DFT results

Compound  Space group  System  expt.  Method  Theoretical energy gap [eV]
body-centered cubic niobium  -  at 10 GPa  Nb (Im-3m) at ambient pressure: band gap = 0 eV (a metal, no gap)  PBE  0.00
AlMoB MAB phase  -  -  band gap = 0 eV (metallic, no gap)  LDA  0.00
rock-salt hafnium nitride  Fm-3m  +2% uniaxial strain parallel to [001]  unstrained HfN (Fm-3m): band gap = 0 eV (a metal, no gap)  PBEsol  0.00
Al<sub>3</sub>NiAgIr  P4mm  -  -  WC  0.00
cubic zinc sulfide  -  -  band gap = 3.68 eV (cubic, 298 K)  PBEsol  2.09
zinc-blende boron phosphide  -  under uniaxial strain of +1.5% in the [111] direction, other dimensions fixed  unstrained BP (F-43m): band gap = 2.1 eV  HSE06@PBE  1.94
Al<sub>3</sub>GaSb<sub>4</sub>  P-4m2  -  -  GLLB-SC  1.48
anti-CdI2-type silver subfluoride  -  +1% uniaxial strain parallel to [1-100]  unstrained Ag2F (hexagonal, P-3m1): band gap = 0 eV (a metal, no gap)  r2SCAN  0.00